| formula | symmetry | case | functional | remark | result | experiment |
|---|---|---|---|---|---|---|
| Pd2GeSi | P21/m | - | PET-OMat-S (machine-learned potential) | - | G_VRH 45.30 GPa; polycrystalline Young's modulus (Hill) 122.0 GPa; Poisson's ratio (Voigt–Reuss–Hill average) 0.347; longitudinal sound speed in the polycrystalline material 4.853 km s⁻¹; transverse sound velocity v_t of the polycrystalline aggregate 2.351 km s⁻¹; Debye temperature from elastic constants 312.9 K | - |
| GeSSe | C2 | ordered, space group C2 | PET-MAD-S 1.6 (machine-learned potential) | - | G_VRH 15.26 GPa; polycrystalline Young's modulus (Hill) 37.49 GPa; largest normal-mode wavenumber at the simulation cell's Brillouin-zone center 384.7 cm-1; relative energy vs. I212121 ordering 1.112 meV atom⁻¹ | - |
| Al6P5As | P3m1 | - | MACE-MPA-0 (machine-learned potential) | - | G_VRH 42.71 GPa; polycrystalline Young's modulus (Hill) 111.3 GPa; elastic constant C11 162.2 GPa; elastic constant C12 65.61 GPa; elastic constant C13 54.70 GPa; elastic constant C33 174.8 GPa | - |
| HfWB | P3m1 | in the HfWC lattice | PET-OMat-S (machine-learned potential) | - | G_VRH 86.74 GPa; polycrystalline Young's modulus (Hill) 231.6 GPa; elastic constant C11 404.9 GPa; elastic constant C12 148.2 GPa; elastic constant C13 153.5 GPa; elastic constant C33 385.3 GPa | - |
| In2PSb | P-4m2 | - | PBE+D3 | doubtful | G_VRH 23.22 GPa; polycrystalline Young's modulus (Hill) 60.38 GPa; elastic constant C11 84.79 GPa; elastic constant C12 26.92 GPa; elastic constant C13 39.40 GPa; elastic constant C33 72.22 GPa | - |
| GeSi3 | R3m | - | SevenNet-0 (machine-learned potential) | - | G_VRH 39.56 GPa; polycrystalline Young's modulus (Hill) 102.3 GPa; elastic constant C11 138.9 GPa; elastic constant C12 57.26 GPa; elastic constant C13 51.74 GPa; elastic constant C33 140.8 GPa | - |
| GeSi11 | Cm | - | Tersoff (force field) | - | G_VRH 52.76 GPa; polycrystalline Young's modulus (Hill) 133.7 GPa; Poisson's ratio (Voigt–Reuss–Hill average) 0.267; H_V (empirical estimate) 7.967 GPa; longitudinal sound speed in the polycrystalline material 7.979 km s⁻¹; transverse sound velocity v_t of the polycrystalline aggregate 4.496 km s⁻¹ | - |
| rocksalt InAs | - | - | MACE-MPA-0 (machine-learned potential) | - | G_VRH 26.85 GPa; polycrystalline Young's modulus (Hill) 70.55 GPa; elastic constant C11 122.9 GPa; elastic constant C12 33.28 GPa; elastic constant C44 18.80 GPa; Poisson's ratio (Voigt–Reuss–Hill average) 0.314 | InAs (F-43m): shear modulus 29.5 GPa (isotropic average of measured elastic constants), Young's modulus 76 GPa (polycrystal), Poisson's ratio 0.3 |